Calculated properties

Fe2NiB in I-4
functional: r2SCAN
site magnetic moment (max.): 2.68 μ_B
volume magnetization μ_0M: 1.67 T
magnitude of the spin polarisation of the Fermi-level density of states: 52 %
energy advantage of parallel spin alignment over the best alternative arrangement: 78 meV per magnetic atom

FeSi in Pm-3m
functional: PBEsol
mass density: 6.84 g/cm3
decomposition energy (negative if stable): 8 meV atom⁻¹
electronic density of states at the Fermi level N(E_F): 0.23 per eV per atom
expt.: FeSi (P213): density = 6.16 g/cm³ (X-ray)

In2MgNd3 in P-3m1
functional: r2SCAN
G: 25 GPa
Young's modulus: 65 GPa

Ir3MoTi4 (103) in I4/mmm
functional: r2SCAN
workfunction: 3.73 eV

Al2Co in Fd-3m
functional: r2SCAN
G: 85 GPa
Young's modulus: 212 GPa

AgSbSe2 in R-3m
functional: r2SCAN
G: 22 GPa
Young's modulus: 59 GPa

BiHf48Mg15N16 in Fmm2
functional: r2SCAN
ΔH_f: -0.75 eV per atom

NaZn4As3 in R-3m, (10-14) surface
functional: the study of adsorption in HSE06 (starting from r2SCAN's structures)
CO adsorption energy (HSE06): -0.15 eV

Ag2Ba3S4 in C2/c, neutral S vacancy defect (VS), S-rich limit
functional: r2SCAN
E_form: 3.40 eV

Ir4Ru5 (211) in I4/mmm
functional: r2SCAN
surface energy per unit area: 3.08 J/m²

Cr4Al3Mg4AsS16 (110) in P2/m
functional: r2SCAN
surface energy per unit area: 0.69 J/m²

La4Ge2Bi (100) in I-42d
functional: r2SCAN+rVV10
remark: perhaps lowered by a distortion
surface energy per unit area: 1.02 J/m²

Zn3CdSe4 in P-43m, neutral Se vacancy defect (VSe), Se-rich limit
functional: r2SCAN+rVV10
E_form: 3.38 eV

SnCdSbP in Cc
functional: HSE06 with spin-orbit coupling where it matters, averaged at 300 K, over all directions
⟨m_h*⟩ (HSE06): 0.25 m_e

KCrO2 in R-3m
functional: r2SCAN+U
ΔH_f: -2.13 eV per atom

Ni5Lu in P6/mmm
functional: r2SCAN
G: 84 GPa
Young's modulus: 217 GPa

Sc2Sr3O6 in I4/mmm
functional: r2SCAN
ionisation energy of a hydrogen-like donor: 138.1 meV
effective donor Bohr radius a_D: 2.8 Å
static dielectric constant for point-charge screening: 23.5

MgP4 (100) in P21/c
functional: the study of adsorption in HSE06+D4 (starting from r2SCAN+rVV10's structures)
HSE06-D4 adsorption energy of CO: -0.49 eV

NbSi in Cmcm
functional: r2SCAN+rVV10
K_0: 200 GPa

double perovskite IrLa2NaO6
functional: r2SCAN
total magnetic moment per atom: 0.00 μB/atom

Pd3Sr2P3 in Immm
functional: r2SCAN
mean atomic volume: 19.1 Å³/atom
expt.: Pd3Sr2P3 (Pmmm): volume = 18.92 Å³/atom (diffraction)

BeCd3S4 in P-43m
functional: r2SCAN+rVV10
ΔH_f: -0.86 eV per atom

GaNb4C2 (0001) in P63/mmc
functional: r2SCAN
surface energy per unit area: 2.49 J/m²

Th2CN in R-3m
functional: r2SCAN
surface energy of the most stable facet and termination in the N-rich limit: 0.99 J/m²
WF of the most easily formed facet in its most stable termination at the nitrogen-rich chemical potential limit: 1.77 eV

Tl9SmTe6 in I4/m, (110) surface
functional: r2SCAN+rVV10
surface energy per unit area: 0.32 J/m²

Ga2SiTe (102) in I-42d
functional: r2SCAN+rVV10
surface energy per unit area: 0.85 J/m²

HfTeO5 in C2/c
functional: r2SCAN
total magnetic moment per atom: 0.00 μB/atom

Al4FeMn in Cmmm
functional: r2SCAN
mean atomic volume: 13.7 Å³/atom

TaSiAs (001) in P4/nmm
functional: r2SCAN
remark: on (001), C next to Ta, O to As
ΔE‡_diss(CO2*, r²SCAN): 2.36 eV
r²SCAN barrier height E_b for dissociative chemisorption of gaseous CO2: 2.256 eV
TS energy for CO2 bond scission calculated with the r2SCAN meta-GGA: 2.26 eV

alpha-MnMoO4 in C2/m, (110) surface, on: cation
functional: r2SCAN+U
energy change upon CO adsorption on a metal or metalloid ion: -0.27 eV
energy change upon H2O adsorption on a metal or metalloid ion: -0.59 eV
adsorption energy difference (CO minus H2O) at a metal or metalloid cation site: 0.32 eV

L12 Pt3Co
functional: PET-OMATPES scaled to r2SCAN, in a cluster expansion on structures that the potential relaxed and DFT didn't
order–disorder temperature T_OD from a cluster expansion fitted to ML-potential energies and scaled to DFT: 1150 K
temperature at which the structure becomes fully disordered in a machine-learning potential's cluster expansion, rescaled to DFT: 1170 K
antisite fraction at 1000 K (MLIP cluster expansion scaled to DFT): 12.3 %
ordering energy from an MLIP-based cluster expansion, scaled to DFT: 52 meV atom⁻¹

In4Ra3O9 in R-3m
functional: r2SCAN
ΔH_f: -2.18 eV per atom